Simulation summary

WRu2Ga intermetallic in P4/mmm, No. 123 by DFT-PBEsol => formation energy per atom -0.2 eV/atom
Zr6RuRh intermetallic in I4/mmm, No. 139 by DFT (LDA) (remark: doubtful: it includes the strain energy of another functional's geometry) => formation energy per atom -0.3 eV/atom
beryllium cadmium telluride (BeCd2Te3) in Cmc21, No. 36 by DFT-PBEsol => formation energy per atom -0.4 eV/atom
nickel zirconium nitride (NiZr4N5) in I4/m, No. 87 by r²SCAN+rVV10 => formation energy per atom -1.6 eV/atom
CaPdSn6 intermetallic in P4/mmm, No. 123 by DFT-r2SCAN => formation energy per atom -0.2 eV/atom
Ti6CrWFe4 intermetallic in I4/mmm, No. 139 by PET-OMat-S (machine-learned potential) => formation energy per atom -0.2 eV/atom
Mg3Y3PtAgAl in P-6, No. 174 by DFT (LDA) (remark: doubtful: it includes the strain energy of another functional's geometry) => formation energy per atom -0.5 eV/atom
lanthanum rhodium iron antimonide (La2Rh4FeSb3) in P-4m2, No. 115 by PET-OMat-S (machine-learned potential) => formation energy per atom -0.7 eV/atom
ScNi2Zn intermetallic in P4/mmm, No. 123 by DFT-PBEsol => formation energy per atom -0.4 eV/atom
sodium lanthanum yttrium selenide (Na2LaYSe4) in P2/m, No. 10 by DFT-HSE06 => formation energy per atom -1.9 eV/atom
lithium zirconium cobalt silicide (LiZrCoSi) in F-43m, No. 216 by MACE-MPA-0+D3(BJ) (machine-learned potential) => formation energy per atom -0.7 eV/atom
sodium neptunium oxide (Na4NpO5) in I4/m, No. 87 by SevenNet-0 (machine-learned potential) => formation energy per atom -2.3 eV/atom; vs measured: formation enthalpy -2300 kJ/mol (298.15 K, solution calorimetry)
Pb2Sn4MgCdTe8 in Fmmm, No. 69 by DFT-r2SCAN => formation energy per atom -0.4 eV/atom
ZrOs2Sn intermetallic in Fm-3m, No. 225 by DFT-HSE06 (remark: doubtful: it includes the strain energy of another functional's geometry) => formation energy per atom -0.5 eV/atom
YSc2SiC in P4/mmm, No. 123 by MACE-MPA-0 (machine-learned potential) => formation energy per atom -0.6 eV/atom
lutetium bismuth aluminum nitride (Lu3Bi3Al2N) in Fmm2, No. 42 by PET-MAD-S 1.6 (machine-learned potential) => formation energy per atom -0.4 eV/atom
barium strontium mercury antimonide (BaSrHg2Sb2) in P-3m1, No. 164 by SCAN (remark: doubtful: it includes the strain energy of another functional's geometry) => formation energy per atom -0.8 eV/atom
Cs2WOBr5 in I4mm, No. 107 by DFT-r2SCAN (remark: doubtful: a missing or small moment may come from starting with too little spin, or none) => formation energy per atom -1.6 eV/atom
V2Rh3 intermetallic in I4/mmm, No. 139 by DFT-r2SCAN => formation energy per atom -0.4 eV/atom
LuMn2Sn2 in I4/mmm by DFT-HSE06 (remark: not the ground state) => formation energy per atom -0.2 eV/atom
mercury zinc telluride (Hg3Zn4Te7) in Cm, No. 8 by r²SCAN+SOC (remark: doubtful: it includes the strain energy of another functional's geometry) => formation energy per atom -0.4 eV/atom
Cs2In2Bi2S in I4/mmm by PET-MAD-S 1.6 (machine-learned potential) => formation energy per atom -0.5 eV/atom
TiCu6Al5 intermetallic in Cmmm, No. 65 by DFT-PBEsol => formation energy per atom -0.2 eV/atom
potassium lithium tin bromide (KLiSn4Br10) in I422, No. 97 by optB88-vdW => formation energy per atom -1.3 eV/atom
YPd2Pb2 intermetallic in I4/mmm, No. 139 by AM05 (remark: doubtful: it includes the strain energy of another functional's geometry) => formation energy per atom -0.3 eV/atom
AuSbO2 in R-3m by DFT-PBEsol => formation energy per atom -0.6 eV/atom
Ni2BiSbO8 in Imm2, No. 44 by r²SCAN+rVV10 (remark: doubtful: it includes the strain energy of another functional's geometry) => formation energy per atom -1.2 eV/atom
Ba5Sb2OTe in P4/mmm, No. 123 by DFT-HSE06 => formation energy per atom -1.7 eV/atom
yttrium aluminum nitride (Y4Al3N7) in R3m, No. 160 by PET-OMAD-S (machine-learned potential) => formation energy per atom -1.4 eV/atom
cesium aluminum selenide (CsAlSe2) in C2/c, No. 15 by DFT-PBEsol => formation energy per atom -1.2 eV/atom
Ir2NiAg3 intermetallic in C2/m, No. 12 by DFT-PBEsol => formation energy per atom 0.3 eV/atom
La4Zn2Ga intermetallic in R-3m, No. 166 by SG4 => formation energy per atom -0.2 eV/atom